Calculated properties

formula, space group, theory, result, experiment
ZnRh2O4, Fd-3m, r²SCAN, calculated band gap 1.38 eV, "band gap 2.1 eV (normal spinel, approximate; ligand-field gap)"
NiAs-type PtSb, -, r²SCAN+rVV10, volume 20.6 Å³/atom, volume 20.20 Å³/atom (diffraction)
nickel gallium aluminum silicide Ni3GaAl3Si2, #119, GGA-PBE, volume 14.5 Å³/atom, -
PbHgSeCl2, Cmcm, r²SCAN, net magnetic moment 0.00 μB/atom, -
Na2PbCl6, P-31m, HSE, calculated least direct gap 2.33 eV, -
HgH2PO4, #2, HSE06+D3, volume 12.8 Å³/atom, -
Mg2HgCd, Pmm2, r²SCAN, calculated band gap 0.00 eV, -
sodium iridium silicide NaIrSi, #198, r²SCAN, formation energy -0.18 eV/atom, -